Simulation summary

r2SCAN+U gives Bi2MnTiO6 (P1) (remark: with spin-orbit coupling) an E_hull (compound itself excluded from the hull) of 32 meV/atom.
PBE0 gives LuCdF5 (C2/c) a high-frequency relative permittivity of 2.11, a lowest optical phonon frequency ω_opt(Γ) of 51 cm-1 and a highest phonon frequency at Γ with the non-analytical term correction of 572 cm-1.
a model fitted to full electron-phonon transport (PBEsol, on bands fitted to HSE06's) predicts that Zn2AlAsSe2 (Cmc21) (carriers: electrons) has a highest direction-averaged electron power factor (PF), modelled by a fit to full matrix elements of 6.8 μW/(cm K²).
hybrid DFT (HSE06) predicts that CdP2 (P43212) has a calculated E_gap of 0.12 eV. Experiment gives CdP2 (phase not stated) a band gap of 2.02 eV.
DFT (r2SCAN) gives SnNb2Hf (P42/mmc) a formation energy per atom of -0.20 eV per atom.
GW (G₀W₀@r2SCAN) gives AlBS3 (Cc) a calculated E_gap of 3.64 eV.
Boltzmann equation in r2SCAN predicts that Ga2ZnON2 (P3m1) (temperature: 300) has a κl,avg at T = 300 K (r²SCAN) of 44.3 W m-1 K-1, a lowest directional κL at 300 K (r2SCAN, phonon BTE) of 28.45 W m-1 K-1, a lattice thermal conductivity anisotropy ratio κ_max/κ_min at 300 K (BTE, r2SCAN) of 1.83, an average phonon linewidth-to-frequency ratio at 300 K from the Boltzmann transport equation with r2SCAN of 0.67 % and a wave-like tunneling fraction of the lattice thermal conductivity at 300 K from the Boltzmann transport equation with r2SCAN of 0.65 %.
G0W0 with spin-orbit coupling gives NbBiBa2O6 (R-3) a calculated E_gap of 3.08 eV. Experimentally, NbBiBa2O6 (double perovskite, R-3) has a band gap of 2.8 eV (film, 300 K, UV-vis-NIR absorption).
DFT (r2SCAN) gives Zn3Cu8GeS12 (Cm) a V/N of 18.1 Å³ per atom.
Meep, on r2SCAN+rVV10 with the gap of HSE06 predicts that BiZn4Sb7O16 (Pm) has a WGP extinction ratio at 193 nm of 33.4 dB.
r2SCAN+rVV10 predicts that SnCa3I2 (P-3m1) has a net magnetization of 0.00 Bohr magnetons per atom.
r2SCAN+rVV10 gives InGe2Te (P-3m1) a formation energy per atom of -0.18 eV per atom.